crystal; space group; system; functional; remark; computed E_g^dir [eV]; observed
(100) copper germanium sulfide surface; Imm2, no. 44; 5.6 Å thick film; r2SCAN+SOC; doubtful: the gap is so narrow that the bands may be crossed or inverted; 0.184; bulk Cu2GeS3 (Cc): band gap 1.65 eV (powder, 295 K, quantum-efficiency edge)